Benchmark for Li2CuSn2 (I41/amd)

Lattice constant a. Calculations give 4.421 Å with r²SCAN. In the lab it is 4.426 Å (single crystal, single-crystal X-ray diffraction).

Lattice constant c. Calculations give 19.27 Å with r²SCAN. Measurements give 19.409 Å (single crystal, single-crystal X-ray diffraction).